formula	space group	system	theory	V/N [Å3/atom]	expt.
PbNdO2I	Cmcm	-	PBE	23.9	-
Li2PtS2	C2/m	-	r2SCAN+D4	16.4	-
Li5Mn2N4	P-42m	-	r2SCAN	10.1	-
GdPt7	Fm-3m	-	PBE	16.7	-
Rb3I2Cl3	Cmcm	-	PBE	53.0	-
half-Heusler VCoSb	-	-	r2SCAN	16.4	-
BaHgSe2	Pmc2_1	-	r2SCAN+rVV10	31.0	volume = 30.76 Å³/atom (153 K, diffraction)
Ta4VC5	C2/m	no spin	r2SCAN+rVV10	10.7	-
Fe2Co	P4/nmm	-	r2SCAN	11.4	-
CsTiVF6	Imma	-	r2SCAN	16.3	-
GdRh2S	Cmcm	-	r2SCAN	18.7	-
LiNbO3-type ZnGeO3	R3c	-	HSE06	9.5	-
TaMnCo2As2	Pmn21	-	PBE	13.6	-
K5As2O4(N3)3	Cm	-	LDA	16.2	-
V3Zn5Al4	I4/mmm	-	r2SCAN	13.9	-
2H-AgGaO2	P6_3/mmc	-	r2SCAN	12.0	AgGaO2 (Pna21): volume = 13.59 Å³/atom (293 K, diffraction)
PbPdF6	R-3m	-	r2SCAN	13.4	-
Y6NiTe2	P-62m	-	PBE	26.8	-
perovskite LaLuO3	-	-	PBE	14.9	-
CoNiBe2	R-3m	-	r2SCAN	8.5	-
RbBF4	Pnma	-	r2SCAN+rVV10	14.5	volume = 15.61 Å³/atom (diffraction)
FeB	I41/amd	-	r2SCAN	8.2	FeB (Pnma): volume = 8.23 Å³/atom (300 K, diffraction)
NaThAu2Ge2	P-3m1	-	PBE	22.3	-
Lu2Te5O13	P-1	-	r2SCAN+D4	14.8	volume = 14.93 Å³/atom (diffraction)
CsMgVO4	P63	-	PBE	19.5	-
BaSrCaBr6	P312	-	optB88-vdW	37.8	-
Fe7Pd5	P4/mmm	-	r2SCAN	13.4	-
CdAu2O4	I4_1/a	-	r2SCAN+rVV10	12.5	-
YbCuAs	P6_3/mmc	-	r2SCAN	19.0	-
EuSiF6	P-31c	-	r2SCAN	14.5	-
LiV2O5	Cm	-	r2SCAN+U	12.1	LiV2O5 (Cmcm): volume = 12.53 Å³/atom (diffraction)
C2H2O4	P21/c	-	r2SCAN+D4	9.2	volume = 9.81 Å³/atom (298 K, diffraction)